Calculated properties

compound	symmetry	system	functional	remark	result	lab value
trigonal LaSr	P-3m1, No. 164	-	DFT (PBEsol)	-	electron-phonon resistivity at 300 K 159 μΩ·cm	-
cubic Ba2O6SbZn	Fm-3m, No. 225	-	r²SCAN+D3(BJ)	-	near-Fermi-level density of states (DOS, window half-width ≈ 0.2 eV) 0.961 states/eV per atom	-
monoclinic AuBa2In3	Cm, No. 8	at 4 GPa	r2SCAN meta-GGA	doubtful: two programs disagree under PBEsol	longest center-to-vertex distance in the Au coordination polyhedron 3.701 angstrom	-
Ti3TaC2	R-3m	-	DFT (PBEsol)	-	unit-cell parameter a 6.144 angstrom; unit cell dimension c 14.37 angstrom; crystallographic density Dx 7.392 g/cm^3; ⟨dNN⟩ 2.104 angstrom	-
cubic FeV3	Pm-3n, No. 223	-0.75% biaxial strain in the (001) plane	TM	-	atomic volume 12 Å3/atom	-
C15 Co2Zr	Fd-3m, No. 227	-	r2SCAN meta-GGA	-	unit-cell parameter a 6.839 angstrom; crystallographic density Dx 8.685 g/cm^3; ⟨dNN⟩ 2.557 angstrom	a = 6.95 Å (C15), density 8.46 g/cm³
orthorhombic C5NbSi4	Imm2, No. 44	-	DFT (PBEsol)	-	near-Fermi-level density of states (DOS, window half-width ≈ 0.2 eV) 0.215 states/eV per atom	-
tetragonal O5Ra4Sr	I4/m, No. 87	-	r2SCAN meta-GGA	-	enthalpy of formation -2.6 eV per atom	-
15R-SZn	-	-4.5% uniaxial strain along [1-100]	DFT-LDA	-	atomic volume 19 Å3/atom	unstrained SZn (15-layer polytype, R3m): volume 19.85 Å³/atom (diffraction)
CdSbSe3	R-3	-	DFT-LDA	-	computed bandgap energy 0.2 eV	-
trigonal Hg2Mg4SeTe5	P3m1, No. 156	+1.6% uniaxial strain along [11-20], other dimensions held	r2SCAN meta-GGA	without LO-TO splitting	highest-frequency Γ mode without LO–TO splitting 294 cm⁻¹	-
monoclinic Cd4HgSe6Zn	Cm, No. 8	-	r2SCAN meta-GGA	-	mean interatomic distance between mercury and its 4 nearest neighbouring atoms 2.684 angstrom; mean interatomic distance between zinc and its 4 nearest neighbouring atoms 2.501 angstrom	-
hexagonal AsHfPTi	P-6m2, No. 187	-	HSE06 hybrid DFT	-	computed bandgap energy 0.0 eV	-
rhombohedral ordered BeS0.2Te0.8	R3m, No. 160	-1% biaxial strain in the (10-10) plane	HSE06 hybrid DFT	-	unit cell dimension c 46.96 angstrom; crystallographic density Dx 4.788 g/cm^3; ⟨dNN⟩ 2.316 angstrom; minimum first-shell distance around Te 2.386 angstrom; longest center-to-vertex distance in the Te coordination polyhedron 2.419 angstrom; strain perpendicular to the (10-10) plane 0.542 %	-
monoclinic AlGa11	Cm, No. 8	-	r²SCAN+SOC	-	near-Fermi-level density of states (DOS, window half-width ≈ 0.4 eV) 0.226 states/eV per atom	-
rhombohedral MgPbSSe	R3m, No. 160	-	r2SCAN meta-GGA	without LO-TO splitting	highest-frequency Γ mode without LO–TO splitting 233 cm⁻¹	-